First-principles data

At the PET-OMat-S (machine-learned potential) level, Zn6P3As (R-3m) shows a formation energy from the elements of -0.01 eV atom⁻¹.
According to SevenNet-0+D3(BJ) (machine-learned potential), GaAl3O6 (R32) has a formation energy from the elements of -2.83 eV atom⁻¹.
At the PBE+D3(BJ) level, GaS (F-43m) shows a formation energy from the elements of -0.27 eV atom⁻¹. In experiments on GaS (P63/mmc), the formation enthalpy is -210 kJ/mol (298 K, thermochemical tables).
According to MACE-MPA-0 (machine-learned potential), Li2AgIn (F-43m) has a formation energy from the elements of -0.30 eV atom⁻¹.
At the GGA-PBEsol level, CoNi3GeSi3 (Pm) shows a formation energy from the elements of -0.52 eV atom⁻¹.
At the r²SCAN level, GeBi3SbSe7 (P3m1) (remark: doubtful: it includes the strain energy of another functional's geometry) shows a formation energy from the elements of -0.34 eV atom⁻¹.
According to MS2, A15 V3Si (remark: doubtful: it includes the strain energy of another functional's geometry) has a formation energy from the elements of -0.43 eV atom⁻¹. In experiments on V3Si (Pm-3n), the formation enthalpy is -36 kcal/mol (298 K).
According to GGA-PBE, Nb4Zr2C3 (C2/m) has a formation energy from the elements of -0.55 eV atom⁻¹.
According to r²SCAN, zincblende BAs has a formation energy from the elements of -0.11 eV atom⁻¹.
At the GGA-PBE level, AsSb3Se2Te4 (Pm) (remark: doubtful: it includes the strain energy of another functional's geometry) shows a formation energy from the elements of -0.09 eV atom⁻¹.
At the LDA level, LiCuH2 (P63/mmc) (remark: doubtful: it includes the strain energy of another functional's geometry) shows a formation energy from the elements of -0.14 eV atom⁻¹.
At the r²SCAN level, TaNbGa6 (P4/mmm) shows a formation energy from the elements of -0.28 eV atom⁻¹.